With r2SCAN, we obtain for Dy(SeO3)Cl [Pnma] a V/N of 18.5 Å^3/atom.
With r2SCAN, we obtain for Ca2Cu2HfS5 [C2/m] a V/N of 19.3 Å^3/atom.
Calculations on sodium yttrium sulfide [R-3m] with r2SCAN yield a V/N of 22.7 Å^3/atom. Measurements on it find a volume of 22.49 Å³/atom (302 K, diffraction).
Calculations on Sr2Sc2O5 [C2/m] with r2SCAN yield a V/N of 14.8 Å^3/atom.
With r2SCAN, we obtain for Ag3Mg2SbO6 [P3112] a V/N of 12.9 Å^3/atom.
With r2SCAN, we obtain for BaB2S4 [Cc] a V/N of 21.6 Å^3/atom. In the lab, it shows a volume of 20.99 Å³/atom (diffraction).
With r2SCAN, we obtain for tricalcium dinitride [C2/m] a V/N of 17.1 Å^3/atom.
With r2SCAN, we obtain for CrTeS [F-43m] a V/N of 22.6 Å^3/atom.
Calculations on Ag2Ga2Se3S [C2] with r2SCAN yield a V/N of 23.9 Å^3/atom.
Calculations on Sr3TaAs3O [Pnma] with r2SCAN+rVV10 yield a V/N of 27.6 Å^3/atom. In the lab, it shows a volume of 27.70 Å³/atom (293 K, diffraction).
With r2SCAN, we obtain for Sc4As3Te [Cmmm] a V/N of 21.7 Å^3/atom.
With r2SCAN+U, we obtain for orthorhombic Li2NiO2 a V/N of 9.2 Å^3/atom. When Li2NiO2 (Immm) is measured, the volume is 9.39 Å³/atom (diffraction).
Calculations on BiGa2Se4 [P4/nnc] with r2SCAN+rVV10 yield a V/N of 26.9 Å^3/atom.
With r2SCAN, we obtain for NaH2PO4·H2O [Pna21] a V/N of 9.9 Å^3/atom.
Calculations on Yb(NH2)2 [I41/amd] with r2SCAN yield a V/N of 9.8 Å^3/atom. In experiments on Yb(NH2)2 (I41/amd), the volume is 10.04 Å³/atom (293 K, diffraction).
With r2SCAN, we obtain for Li2PtH2 [Immm] a V/N of 9.8 Å^3/atom.
Calculations on dirhodium trioxide [R-3c] with r2SCAN yield a V/N of 10.6 Å^3/atom.
With r2SCAN, we obtain for β-plumbic oxide [P42/mnm] a V/N of 14.1 Å^3/atom. In experiments on PbO2 (P42/mnm), the volume is 13.87 Å³/atom (diffraction).
With r2SCAN+rVV10, we obtain for Zn(O2)F2 [P2/c] a V/N of 13.4 Å^3/atom.
With r2SCAN, we obtain for Sr3WN4 [Pmn21] a V/N of 19.4 Å^3/atom.
With r2SCAN+U, we obtain for BaCuCoF6 [C2] a V/N of 15.6 Å^3/atom.
Calculations on CeHo3S6 [P21/m] with r2SCAN yield a V/N of 23.5 Å^3/atom.
With r2SCAN, we obtain for Ba(ClO3)2·H2O [C2/c] a V/N of 13.7 Å^3/atom. When it is measured, the volume is 13.68 Å³/atom (diffraction).
With r2SCAN, we obtain for Nb2O2(Se2O5)(SeO3)2 [Pc] a V/N of 14.6 Å^3/atom.
Calculations on NaInSi2O6 [C2/c] with r2SCAN yield a V/N of 11.7 Å^3/atom. Measurements on it find a volume of 11.59 Å³/atom (diffraction).
With r2SCAN, we obtain for Sc3IrC4 [Immm] a V/N of 11.6 Å^3/atom. When Sc3IrC4 (C2/m) is measured, the volume is 11.57 Å³/atom (diffraction).
With r2SCAN, we obtain for Hg3S2F2 [I213] a V/N of 19.6 Å^3/atom. In experiments on it, the volume is 19.26 Å³/atom (diffraction).
Calculations on Mg3ZnO4 [R-3m] with r2SCAN yield a V/N of 9.4 Å^3/atom.
Calculations on Pb5I2F8 [R3m] with r2SCAN+rVV10 yield a V/N of 19.9 Å^3/atom.
Calculations on barium calcium carbonate [P21/m] with r2SCAN yield a V/N of 13.3 Å^3/atom. Measurements on BaCa(CO3)2 (P21/m) find a volume of 13.32 Å³/atom (diffraction).
Calculations on LiBa2AlS4 [P21/m] with r2SCAN+rVV10 yield a V/N of 24.6 Å^3/atom.
With r2SCAN+U, we obtain for Sr4FeSbO8 [Cmmm] a V/N of 14.1 Å^3/atom.